## EuB8O7N4 in P1
r2SCAN results
V/N: 10.5 A^3/atom

## AlNiTi in Cmcm
r2SCAN results
V/N: 13.8 A^3/atom

## PbSiO3 in Pbcm
r2SCAN+rVV10 results
V/N: 13.3 A^3/atom
experiment: PbSiO3 (P2/c): volume = 14.93 Å³/atom (diffraction)

## K3As7 in P63
r2SCAN+rVV10 results
V/N: 33.2 A^3/atom

## K2Pb2Se3 in I213
r2SCAN+rVV10 results
V/N: 30.0 A^3/atom

## Hg3S2 in C2/m
r2SCAN+rVV10 results
V/N: 25.2 A^3/atom

## sodium hexafluorocobaltate(III) (Na3CoF6) in R-3
r2SCAN+U results
V/N: 13.2 A^3/atom

## Al2LaNa3P4 in P2/m
r2SCAN results
V/N: 22.6 A^3/atom

## Y2CaTe2Se2 in P2/m
HSEsol results
V/N: 30.8 A^3/atom

## Pt2GdSi in Pnma
PBE results
V/N: 18.0 A^3/atom

## V7S8 in P-3m1, ISPIN = 1
PBE results
V/N: 14.1 A^3/atom

## CrRbI3 in P-1
r2SCAN+rVV10 results
V/N: 37.6 A^3/atom
experiment: CrRbI3 (C2): volume = 37.65 Å³/atom (diffraction)

## copper(I) chloride (CuCl) in F-43m, ISPIN = 1
r2SCAN results
V/N: 51.3 A^3/atom
experiment: CuCl (P63mc): volume = 21.25 Å³/atom (diffraction)

## SnPO3 in P-3
r2SCAN+rVV10 results
V/N: 17.1 A^3/atom

## LiCuVF7 in C2
r2SCAN+U results
V/N: 11.2 A^3/atom

## RbOH·2H2O in Pmc21
r2SCAN+rVV10 results
V/N: 10.4 A^3/atom

## SnFe7N2 in P4/mmm
PBE results
V/N: 11.0 A^3/atom

## NpGeO4 in I41/amd
PBE results
V/N: 13.9 A^3/atom

## LuPdCuIn in P4/nmm
r2SCAN results
V/N: 17.9 A^3/atom

## Zn2Tl5F13 in I4/mmm
r2SCAN results
V/N: 14.5 A^3/atom

## Mn3Ga in Pm-3m
r2SCAN results
V/N: 14.2 A^3/atom

## gallium oxide (Ga2O3) in Pnma, ISPIN = 1
PBE results
V/N: 10.2 A^3/atom
experiment: Ga2O3 (C2/m): volume = 10.44 Å³/atom (273 K, diffraction)

## Al2ReMoLi2 in P4/nmm
r2SCAN results
V/N: 16.3 A^3/atom

## HgPtBa in P63/mmc
r2SCAN+rVV10 results
V/N: 27.7 A^3/atom

## BaMoO3(SeO3) in P21/c
r2SCAN+rVV10 results
V/N: 14.6 A^3/atom

## YFe2P2 in I4/mmm
r2SCAN results
V/N: 13.9 A^3/atom

## trigonal chromium(III) sulfide
r2SCAN+rVV10 results
V/N: 16.9 A^3/atom

## Fr4SnPo2Se in C2/c
r2SCAN+rVV10 results
V/N: 50.0 A^3/atom

## NaSi in C2/c
r2SCAN results
V/N: 23.7 A^3/atom
experiment: volume = 24.23 Å³/atom (293 K, diffraction)

## BiPb2KO6 in C2/m
r2SCAN+rVV10 results
V/N: 19.4 A^3/atom

## VMnTl2Cl6 in Fm-3m
PBE results
V/N: 25.1 A^3/atom

## Sr4As2O in I4/mmm
HSE06 results
V/N: 27.4 A^3/atom